First-principles data

When PbSiP2 (R3m) (at 2 GPa) is calculated with PET-OMAD-S+D3(BJ) (machine-learned potential) (remark: without LO-TO splitting), the top zone-centre optical mode is 530 1/cm. We ran PET-OMat-S (machine-learned potential) on Fe2CoPd (#166) (remark: without LO-TO splitting) and found that its top zone-centre optical mode is 247 1/cm. We ran DFT (PBEsol) on SnSi5 (P3m1) (-1.2% biaxial strain in the (0001) plane) (remark: without LO-TO splitting) and found that its top zone-centre optical mode is 483 1/cm. When WMoS4 (#187) (under 4 GPa pressure) is calculated with PBE+D3(BJ) (remark: without LO-TO splitting), the top zone-centre optical mode is 477 1/cm. When In2GaN3 (#164) is calculated with PW91 (remark: without LO-TO splitting), the top zone-centre optical mode is 530 1/cm. When Pb3Si5 (#38) (using the Sn3Si5 cell parameters) is calculated with DFT (PBEsol) (remark: without LO-TO splitting), the top zone-centre optical mode is 456 1/cm. When In2AlSbAs2 (#119) ((001) plane strained biaxially by -3%) is calculated with DFT (LDA) (remark: without LO-TO splitting), the top zone-centre optical mode is 353 1/cm. When LaYAl2O6 (#225) is calculated with MACE-MPA-0 (machine-learned potential) (remark: without LO-TO splitting), the top zone-centre optical mode is 793 1/cm. We ran PET-MAD-S 1.6 (machine-learned potential) on KNbO3 (P4mm) (remark: without LO-TO splitting) and found that its top zone-centre optical mode is 604 1/cm. As measured, KNbO3 (orthorhombic perovskite, Amm2) has a highest zone-centre phonon of 600 cm⁻¹ (ceramic, 300 K, Raman). When rock-salt InN is calculated with DFT (r2SCAN) (remark: doubtful; without LO-TO splitting), the top zone-centre optical mode is 288 1/cm. Experiment gives InN (F-43m) a highest zone-centre phonon of 457 cm⁻¹ (film, Raman scattering). When NbFe6Pb6 (P6/mmm) is calculated with SevenNet-0 (machine-learned potential) (remark: without LO-TO splitting), the top zone-centre optical mode is 176 1/cm. When MgZnO2 (R-3m) (-2.4% biaxial strain in the (0001) plane) is calculated with DFT (PBE) (remark: without LO-TO splitting), the top zone-centre optical mode is 544 1/cm. We ran DFT (PBEsol) on a two-dimensional crystal of NiO2 (ε_biax = +1.5% in plane) (remark: without LO-TO splitting) and found that its top zone-centre optical mode is 646 1/cm. We ran SevenNet-0 (machine-learned potential) on Mn6AlSnC2 (#123) (remark: without LO-TO splitting) and found that its top zone-centre optical mode is 620 1/cm. We ran DFT (PBE) on Cu3Au-type Pt3Sn (remark: without LO-TO splitting) and found that its top zone-centre optical mode is 164 1/cm. We ran DFT (PBEsol) on BaSrHfPbO6 (#25) (remark: without LO-TO splitting) and found that its top zone-centre optical mode is 756 1/cm. When B1 CsI ((001) plane strained biaxially by +1.5%) is calculated with DFT (PBEsol) (remark: without LO-TO splitting), the top zone-centre optical mode is 65 1/cm. When unstrained CsI (Pm-3m) is measured, the highest zone-centre phonon is 63.7 cm⁻¹ (give or take 1.7). When GeSi2N4 (#160) (uniaxial [0001] strain of -1.5%) is calculated with DFT (PBE) (remark: without LO-TO splitting), the top zone-centre optical mode is 925 1/cm. When Co2NiPt (#139) is calculated with SevenNet-0 (machine-learned potential) (remark: without LO-TO splitting), the top zone-centre optical mode is 208 1/cm. We ran PBE+D3(BJ) on NaInBr4 (#156) (uniaxial [11-20] strain of -1.5%) (remark: without LO-TO splitting) and found that its top zone-centre optical mode is 182 1/cm. We ran SevenNet-l3i5 (machine-learned potential) on HfZrVN3 (#156) (remark: without LO-TO splitting) and found that its top zone-centre optical mode is 562 1/cm. When Ga4AsBi3 (#38) (using the Ga4AsSb3 cell parameters) is calculated with SevenNet-l3i5 (machine-learned potential) (remark: without LO-TO splitting), the top zone-centre optical mode is 228 1/cm. When orthorhombic InS (shear strain of +3% between the [100] and [001] directions) is calculated with SevenNet-0 (machine-learned potential) (remark: doubtful: it relaxed to a cell whose proportions differ from the given one's by over 8%; without LO-TO splitting), the top zone-centre optical mode is 279 1/cm. As measured, unstrained InS (Pnnm) has a highest zone-centre phonon of 317.6 cm⁻¹ (single crystal, 300 K, Raman scattering). When Si2CGe (#122) ((001) plane strained biaxially by +1%) is calculated with DFT (LDA) (remark: without LO-TO splitting), the top zone-centre optical mode is 705 1/cm. When CsNaH2O2 (#6) is calculated with PBE+D3 (remark: without LO-TO splitting), the top zone-centre optical mode is 3650 1/cm. When ThPd2H2 (#191) (using the ThNi2H2 cell parameters) is calculated with DFT (PBEsol) (remark: without LO-TO splitting), the top zone-centre optical mode is 1636 1/cm. When CdHgSSe (#160) (uniaxial [0001] strain of +1.6%) is calculated with DFT (LDA) (remark: without LO-TO splitting), the top zone-centre optical mode is 260 1/cm. When Al2CS (#160) (uniaxial [11-20] strain of +1%) is calculated with PET-OMAD-S (machine-learned potential) (remark: without LO-TO splitting), the top zone-centre optical mode is 725 1/cm. We ran DFT (LDA) on rock-salt InAs ((111) plane strained biaxially by -0.8%) (remark: without LO-TO splitting) and found that its top zone-centre optical mode is 132 1/cm. When unstrained InAs (F-43m) is measured, the highest zone-centre phonon is 221.8 cm⁻¹ (polycrystal, 295 K, micro-Raman). When ferroelectric LiNbO3 (#161) (under 1.5 GPa pressure) is calculated with DFT (PBE) (remark: without LO-TO splitting), the top zone-centre optical mode is 860 1/cm. Measurements on LiNbO3 (R-3) at ambient pressure find a highest zone-centre phonon of 738 cm⁻¹ (powder, Raman scattering). When cubic perovskite CsCdF3 ((001) plane strained biaxially by +1%) is calculated with DFT (r2SCAN) (remark: without LO-TO splitting), the top zone-centre optical mode is 402 1/cm. We ran DFT (LDA) on InGaN2 (#156) (remark: without LO-TO splitting) and found that its top zone-centre optical mode is 665 1/cm.